r²SCAN0 gives spinel FeCr$_{2}$S$_{4}$ (space group Fd$\bar{3}$m, cubic) a calculated least direct gap of 3.21 eV.
vdW-DF2 predicts that delta-VN has a volume of 9.4 Å³ per atom. When it is measured, the volume is 8.77 Å³/atom (diffraction).
r2SCAN gives LiH (space group Fm-3m) a longitudinal speed of sound of 10.8 km/s, a transverse speed of sound of 7.35 km/s and a Debye temperature of 1186 K. In experiments on it, the longitudinal speed of sound is 10.15 km/s (polycrystal, 298 K, 7Li isotope, Voigt average of single-crystal constants, ultrasound), the transverse speed of sound is 6.75 km/s (polycrystal, 298 K, 7Li isotope, ultrasound) and the Debye temperature is 1190 K (calorimetric, 7LiH, low-temperature value).
B3LYP predicts that cubic Laves phase LaAl2 (space group Fd-3m) has a bulk modulus of 64 GPa. Experiment gives LaAl2 (Fd-3m) a bulk modulus of 69 GPa.
BLYP predicts that cubic AlSb has a lattice constant a of 6.315 Å. As measured, AlSb (F-43m) has a = 6.13 Å (single crystal, 300 K).
PET-OMATPES (a learned potential that was trained on r²SCAN), at its own relaxed structure and not DFT's predicts that orthorhombic CaCl2 (space group Pnnm) has a formation energy of -2.73 eV per atom. In the lab, CaCl2 (Pnnm) shows a formation enthalpy of -795 kJ/mol (298.15 K).
HSE06+D3 gives β-CdTeO$_{3}$ (space group Pnma, orthorhombic) a formation energy of -1.13 eV per atom. In the lab, CdTeO3 (amorphous) shows a formation enthalpy of -618 kJ/mol.
r2SCAN predicts that orthorhombic perovskite ScAlO$_{3}$ has an isotropic shear modulus of 132 GPa, an isotropic Young's modulus of 331 GPa, an isotropic Poisson's ratio of 0.259, an elastic constant C11 of 460 GPa, an elastic constant C12 of 159 GPa and an elastic constant C13 of 140 GPa. When ScAlO3 (Pnma) is measured, the shear modulus is 140 GPa (perovskite, isotropic aggregate).
revPBE+D3 predicts that cubic Hf$_{3}$N$_{4}$ (space group I$\bar{4}$3d, cubic) has a formation energy of -1.65 eV per atom.
HSE06+D3 gives AlB2-type ZrB$_{2}$ a volume of 9.8 Å³ per atom. When ZrB2 (P6/mmm) is measured, the volume is 10.18 Å³/atom (diffraction).
LDA predicts that Cd2 Eu1 P2 (space group P$\bar{3}$m1, trigonal) has a spin moment of Eu of 6.71 μB.
r²SCAN+rVV10 gives rock-salt NbC (space group Fm-3m) a net magnetic moment of 0.00 μB per atom.